Computed values

## D023 HfAl3 in I4/mmm, (100) surface, 3.9 Å film
r2SCAN results
remark: doubtful: it includes the strain energy of another functional's geometry
surface energy: 1.86 J/m²

## ordered In0.5Ga0.5Se, two-dimensional (2D) nanosheet
LDA results
remark: doubtful
electron affinity: 4.01 eV

## CoAl6 in Immm, (001) surface, 9.8 Å film
PBE results
density of states within about 0.2 eV of the Fermi level: 0.314 states/eV per atom

## SnSb2Te4 in R-3m, sheet, 1 layer
r2SCAN results
theoretical band gap: 0.83 eV

## Mo4ScTa in F-43m, #216
SevenNet-l3i5 (machine-learned potential) results
bulk modulus: 235 GPa

## tin(IV) oxide (SnO2) in Pbca, #61, (010) surface, 14.5 Å thick layer
PBE+D3 results
electron affinity: 6.90 eV
observed: SnO2 (rutile, P42/mnm): electron affinity = 4.5 eV (approximate, from conduction band minimum versus vacuum)

## AlAs2In2N in Imm2, #44, neutral point defect V(Al), 30-atom host supercell
LDA results
density of states within about 0.4 eV of the Fermi level: 0.334 states/eV per atom

## AlGa2Sb3 in P3m1, #156
PET-OMat-S+D3(BJ) (machine-learned potential) results
volume: 28.9 Å³ per atom

## Ga3Ir in P4_2/mnm, #136
PBEsol results
formation energy: -0.36 eV per atom
observed: formation enthalpy = -165 kJ/mol (298 K, direct synthesis calorimetry)

## BrCl2CsGe in Cm, #8
r2SCAN results
hole mass (harmonic mean over directions): 0.216 m_e
energy of mixing from CsGeCl3 and CsGeBr3 in the R3m structure: 1.784 meV/atom

## YLuSi2O7 in C2
MACE-MPA-0 (machine-learned potential) results
bulk modulus: 142 GPa

## LuScY2O6 in Cm
r2SCAN+D3(BJ) results
remark: doubtful
hole mass (harmonic mean over directions): 1.410 m_e

## Al2InO6Sc in R3, #146
GW (G₀W₀@PBEsol) results
theoretical band gap: 5.27 eV

## alpha-rubidium tetrafluoroaluminate in P4/mbm, #127, (100) surface, 10.4 Å thick layer
PBE results
surface energy: 0.35 J/m²

## NiCu2 in C2/m, (100) surface, 15.2 Å film
PBE results
surface energy: 1.95 J/m²

## θ-aluminium oxide in C2/m, #12
rigid-ion Morse (force field) results
volume: 8.9 Å³ per atom
observed: volume = 9.37 Å³/atom (diffraction)

## beta-gallium monoselenide, two-dimensional (2D) nanosheet, 4 ML
PBE+D3(BJ) results
electron affinity: 4.05 eV
observed: GaSe (phase not stated): electron affinity = 3.35 eV

## ordered Sc0.8In0.2N in C2/m, #12, (100) surface, 13.8 Å thick layer
PET-MAD-S 1.6 (machine-learned potential) results
surface energy: 3.49 J/m²

## Al5As4GaP2 in Cm, #8, neutral point defect As(P), 36-atom host supercell
HSE06@PBE results
theoretical widest gap near the Fermi level: 2.069 eV
theoretical gap between filled and empty levels: 2.069 eV

## CoNi2 in C2/m, #12, (100) surface, 18.0 Å thick layer
PBEsol results
surface energy: 2.49 J/m²

## GaAl2N3 in P2, C substituting for N (next to 2 Al and 2 Ga), 1 in 12
r2SCAN results
lattice constant a: 4.402 Å
lattice constant b: 4.402 Å
lattice constant c: 7.089 Å
mean distance from the doped site to its 4 nearest neighbours: 1.966 Å
change in volume per atom: 1.274 %

## Sc3InAlN5 in I4mm, (110) surface, 6.7 Å film
PBE results
ionization energy: 3.89 eV

## trigonal lithium metaniobate
HSE06 results
theoretical band gap: 4.93 eV
observed: band gap = 3.9 eV

## CP4Ti5 in C2/m, #12, neutral point defect V(Ti) (site 3 of 3), 30-atom host supercell
optB88-vdW results
density of states within about 0.4 eV of the Fermi level: 0.474 states/eV per atom

## AgAlSSe in Cc, #9, (010) surface, 12.5 Å thick layer
PBE+D3(BJ) results
theoretical smallest direct gap: 1.796 eV

## C5Hf7Ta in Cm, #8
r2SCAN results
density of states within about 0.4 eV of the Fermi level: 0.341 states/eV per atom

## Hf2S in P63/mmc
PBE results
lattice constant a: 3.386 Å
lattice constant c: 11.81 Å
density: 11.02 g/cm³
mean distance to the nearest neighbour: 2.632 Å
shortest distance between two atoms: 2.632 Å
observed: a = 3.377, c = 11.851 Å (powder, X-ray diffraction), density = 11 g/cm³ (x-ray)

## Pb6SeTe5 in P2/m, #10, point defect S(Te) (site 1 of 3), 1 in every 10 substituted
PBEsol results
lattice constant a: 7.771 Å
lattice constant b: 4.494 Å
lattice constant c: 10.98 Å
mean distance from the doped site to its 6 nearest neighbours: 3.075 Å
change in volume per atom: -1.466 %

## zinc-blende tantalum(IV) carbide, (110) surface, 8.4 Å thick layer
LDA results
density of states within about 0.2 eV of the Fermi level: 0.347 states/eV per atom

## Al2Ga2InP5 in Imm2, #44
PET-OMAD-S (machine-learned potential) results
bulk modulus: 77 GPa

## ordered InSb0.25As0.75 in P-43m, #215, neutral point defect V(As), 32-atom host supercell
PBE results
theoretical gap between filled and empty levels: 0.000 eV

## NaIn in Pm-3m, (110) surface, 8.0 Å film
PBE results
surface energy: 0.36 J/m²